DFT results

tellurium-I
functional: PBE+SOC
remark: doubtful: the gap is so narrow that the bands may be crossed or inverted
theoretical Eg^dir: 0.025 eV
measured: band gap = 0.33 eV

BiNiO3 (bismuth nickelate) (R3c), (0001)-plane biaxial strain: -1%
functional: DFT (PBEsol)
atomic volume: 11 Å3/atom

InScN2 (P-4m2), (001)-plane biaxial strain: -0.5%
functional: SevenNet-l3i5+D3(BJ) (machine-learned potential)
atomic volume: 15 Å3/atom

Cs5RbI6 (P-3m1)
functional: DFT (PBEsol)
volumetric mass density: 3.841 g/cc
average distance from each atom to its closest neighbor: 3.780 Å
unit cell dimension a: 5.358 Å
c: 26.28 Å
I-site bond length averaged over the 6 nearest neighbours: 3.791 Å

Ta (Fm-3m)
functional: DFT (PBE)
remark: doubtful: the cell is unstable against strain in DFT
elastic stiffness c11: 114.5 GPa
elastic stiffness c12: 230.7 GPa
elastic stiffness c44: 62.78 GPa

Ca2SbTaO6 (P4/mmm)
functional: r2SCAN meta-GGA
volumetric mass density: 5.724 g/cc
average distance from each atom to its closest neighbor: 2.189 Å
unit cell dimension a: 4.111 Å
c: 8.221 Å
Ca-site bond length averaged over the 12 nearest neighbours: 2.908 Å

ZrW (Cmmm)
functional: DFT (PBEsol)
density of states N(E) averaged over approximately EF ± 0.2 eV: 1.187 states/eV per atom
mean carrier speed at the Fermi energy: 5.253 10⁵ m/s
polycrystalline shear modulus in the Voigt-Reuss-Hill approximation: 49.09 GPa
VRH Young's modulus: 135.0 GPa
Hill-averaged Poisson ratio: 0.375
vL (polycrystal): 4.396 km/s

Zn3SSeTe (P3m1)
functional: DFT (PBEsol)
lowest Γ-point phonon frequency excluding acoustic modes (imaginary reported as negative): 41.46 cm-1

Bi4SSe3I4 (Pm)
functional: PBE+D3(BJ)
atomic volume: 31 Å3/atom

YScAlN3 (Imm2), (001)-plane biaxial strain: +3.6%
functional: mBJ
directional harmonic mean hole mass ⟨1/mh*⟩⁻¹: 0.539 m₀

GeSi4C4Sn (P3m1), +1.6% biaxial strain in the (11-20) plane
functional: GFN1-xTB (tight binding)
atomic volume: 14 Å3/atom

Ag5CuSn2 (Pmm2), (001)-plane biaxial strain: -3%
functional: MACE-MPA-0 (machine-learned potential)
atomic volume: 18 Å3/atom

VSe2 (vanadium diselenide), 2D slab
functional: DFT (PBE)
density of states N(E) averaged over approximately EF ± 0.2 eV: 0.476 states/eV per atom
spin polarisation near the Fermi level: -9.78 %
in-plane ⟨Y2D⟩: 65.33 N/m
highest spin magnetic moment among all atomic sites: 0.729 μB

MnS (manganese sulfide) (Fm-3m)
functional: PET-OMat-S (machine-learned potential)
remark: not the ground state
atomic volume: 15 Å3/atom
measured: volume = 17.82 Å³/atom (diffraction)

Ruddlesden-Popper Ba2PbO4 (I4/mmm), at 5 GPa
functional: PET-OMat-S (machine-learned potential)
remark: without LO-TO splitting
top zone-centre optical mode: 586 cm-1

PbBr2 (lead bromide), 2D slab, biaxial strain ε∥ = +4.8%
functional: HSE06@PBE
theoretical Eg: 3.3 eV